Simulation summary

MS-B86bl gives the (110) surface plane of MgPtPdGe (F-43m, cubic) (film thickness 4.4 Å) a density of states within about 0.2 eV of the Fermi energy of 0.579 states/eV per atom. HSE06 predicts that the (001) surface plane of CrRh₂Te₄ (C2/m, monoclinic) (film thickness 5.9 Å) has a density of states within about 0.2 eV of the Fermi energy of 0.564 states/eV per atom, a spin polarization near the Fermi level of 20.97 % and a highest spin magnetic moment among all atomic sites of 3.140 μB. LDA gives the (101) surface plane of BaSr₄Zn (P4/mmm, tetragonal) (film thickness 11.6 Å) a density of states within about 0.2 eV of the Fermi energy of 1.075 states/eV per atom. When CaMn2Bi2 (trigonal CaAl2Si2-type, P-3m1) is measured, the ordered moment is 3.85 μB (for Mn, neutron diffraction). PBEsol gives CaMn2Bi2 (P21/m) (remark: not the ground state) a density of states within about 0.2 eV of the Fermi energy of 0.673 states/eV per atom, a spin polarization near the Fermi level of -14.46 % and a highest spin magnetic moment among all atomic sites of 3.499 μB. PBEsol gives Ca₃Pd₂Au (P4/mmm, tetragonal) (remark: doubtful) a density of states within about 0.2 eV of the Fermi energy of 0.410 states/eV per atom. PBEsol gives the (110) surface plane of MoMnFeGa (F-43m, cubic) (film thickness 8.2 Å) a density of states within about 0.2 eV of the Fermi energy of 0.752 states/eV per atom, a spin polarization near the Fermi level of -50.13 % and a highest spin magnetic moment among all atomic sites of 2.847 μB. LDA gives the (100) surface plane of ZrPd₂Cu (Pmmn, orthorhombic) (film thickness 9.1 Å) a density of states within about 0.2 eV of the Fermi energy of 0.552 states/eV per atom. HSE06 predicts that the (001) surface of Ta2NiGe (P21/m) (13.1 Å film) has a density of states within about 0.2 eV of the Fermi energy of 0.479 states/eV per atom. LDA predicts that a film, in (100) orientation, of YAu (roughly 11 Å in thickness, outermost Au sites occupied by Pd) has a density of states within about 0.2 eV of the Fermi energy of 0.669 states/eV per atom. PBEsol predicts that the (001) surface plane of Sc₅Sb₄Se (Immm, orthorhombic) (film thickness 10.1 Å) has a density of states within about 0.2 eV of the Fermi energy of 0.440 states/eV per atom. HSE06 gives TaW₂Mo (Immm, orthorhombic) a density of states within about 0.2 eV of the Fermi energy of 0.322 states/eV per atom and a Fermi velocity averaged over the Fermi surface of 8.646 10⁵ m/s. LDA predicts that Y₃Ag₂Al (P4/mmm, tetragonal) has a density of states within about 0.2 eV of the Fermi energy of 0.717 states/eV per atom. PBEsol predicts that the (001) surface plane of TiTa₂Nb₆ (C2/m, monoclinic) (film thickness 10.0 Å) has a density of states within about 0.2 eV of the Fermi energy of 1.458 states/eV per atom. LDA gives In₃GaP₂Sb₂ (R3m, rhombohedral) a density of states within about 0.2 eV of the Fermi energy of 0.041 states/eV per atom. PBEsol gives the (10-10) surface plane of La₃CoAl₃Si₂ (P-62m, hexagonal) (film thickness 6.1 Å) a density of states within about 0.2 eV of the Fermi energy of 0.951 states/eV per atom. HSE06 predicts that AgIn5Sb (I4mm) has a density of states within about 0.2 eV of the Fermi energy of 0.423 states/eV per atom.